At the DFT-HSE06 level, AgAl3As2Te2 (#115) shows a computed least direct gap of 1.63 eV and a computed band gap with spin-orbit coupling of 1.47 eV. At the DFT-HSE06 level, In2Hf3O9 (#5) shows a computed least direct gap of 4.60 eV. At the DFT-HSE06 level, LiAlHf2N4 (Pc) shows a computed least direct gap of 3.75 eV and a computed band gap with spin-orbit coupling of 3.68 eV. At the DFT-HSE06 level, WPN (P3m1) shows a computed least direct gap of 1.30 eV, a computed band gap with spin-orbit coupling of 0.73 eV, a density of 10.44 g/cm³ and an energy above competing phases of 6 meV/atom. According to DFT-HSE06, CaScAl3O7 (Cc) has a computed least direct gap of 6.16 eV, a density of 2.87 g/cm³ and an energy above competing phases of 37 meV/atom. According to DFT-HSE06, wurtsalt ZnZrN2 (#156) has a computed least direct gap of 3.94 eV and a computed band gap with spin-orbit coupling of 3.19 eV. At the DFT-HSE06 level, K4Bi3SbO12 (#146) shows a computed least direct gap of 2.29 eV and a computed band gap with spin-orbit coupling of 2.31 eV. According to DFT-HSE06, SnTa2O6 (#62) has a computed least direct gap of 3.14 eV, a computed band gap with spin-orbit coupling of 2.90 eV, a density of 7.62 g/cm³ and an energy above competing phases of 39 meV/atom. According to DFT-HSE06, Sc2GeSe4 (#227) has a computed least direct gap of 1.29 eV and a computed band gap with spin-orbit coupling of 1.21 eV. According to DFT-r2SCAN, BaSrSn2Se3S (#4) has a computed least direct gap of 1.78 eV and a computed band gap with spin-orbit coupling of 1.71 eV. According to DFT-HSE06, K2SbOF5 (P4nc) has a computed least direct gap of 5.27 eV and a computed band gap with spin-orbit coupling of 5.26 eV. According to r2SCAN+U+rVV10, Zn2V3O8 (#212) has a computed least direct gap of 1.13 eV. At the DFT-HSE06 level, Be3Ga2Si6O18 (#5) shows a computed least direct gap of 6.70 eV. At the DFT-HSE06 level, W2O7 (#82) shows a computed least direct gap of 3.51 eV. According to DFT-HSE06, Cu2MgGeSe4 (#82) has a computed least direct gap of 1.30 eV. According to DFT-HSE06, Sr3SnTe4 (R3m) has a computed least direct gap of 1.18 eV and a computed band gap with spin-orbit coupling of 1.05 eV. At the DFT-HSE06 level, HfOSe (#198) shows a computed least direct gap of 4.15 eV. At the DFT-HSE06 level, La2Te2S (Cmc21) shows a computed least direct gap of 1.86 eV. At the DFT-HSE06 level, Mn3O4 (#141) shows a computed least direct gap of 2.95 eV, a density of 4.83 g/cm³ and an energy above competing phases of -70 meV/atom. Measurements on it find a density of 4863 kg/m³ (hausmannite, distorted spinel type). At the DFT-HSE06 level, NaAlGe2P4 (#7) shows a computed least direct gap of 1.74 eV and a computed band gap with spin-orbit coupling of 1.72 eV. According to DFT-HSE06, Mg2BeO3 (#15) has a computed least direct gap of 5.79 eV, a density of 2.97 g/cm³ and an energy above competing phases of 121 meV/atom. At the DFT-HSE06 level, CaPd3Ti4O12 (Im-3) shows a computed least direct gap of 2.15 eV, a computed band gap with spin-orbit coupling of 2.13 eV, a density of 5.93 g/cm³ and an energy above competing phases of 90 meV/atom. At the DFT-HSE06 level, BaCuSeF (#129) shows a computed least direct gap of 2.55 eV. When BaCuSeF (P4/nmm) is measured, the optical gap is 3.0 eV (at about 300 K). According to DFT-HSE06, LaMgZnTaO6 (P42/n) has a computed least direct gap of 5.17 eV. At the DFT-HSE06 level, GdFeO3-type BiRhO3 shows a computed least direct gap of 2.29 eV, a computed band gap with spin-orbit coupling of 1.77 eV, a density of 9.52 g/cm³ and an energy above competing phases of 0 meV/atom. Measurements on it find a band gap of 1.3 eV (powder, diffuse reflectance). According to DFT-HSE06, FeGaAlSe4 (#82) has a computed least direct gap of 2.41 eV and a computed band gap with spin-orbit coupling of 2.39 eV. At the DFT-HSE06 level, kyawthuite (BiSbO4) (C2/c) shows a computed least direct gap of 4.41 eV and a computed band gap with spin-orbit coupling of 4.10 eV. According to DFT-HSE06, BeAl2Si2O8 (#142) has a computed least direct gap of 7.79 eV. According to DFT-HSE06, Ca2BiVO6 (#36) has a computed least direct gap of 4.37 eV, a density of 4.86 g/cm³ and an energy above competing phases of -38 meV/atom. According to DFT-r2SCAN, CaYAlO4 (#63) has a computed least direct gap of 3.89 eV. According to HSEsol, Cu2Si7O15 (#4) has a computed least direct gap of 3.36 eV, a density of 3.07 g/cm³ and an energy above competing phases of 32 meV/atom. According to DFT-HSE06, K4NiPtC4 (#164) has a computed least direct gap of 1.32 eV.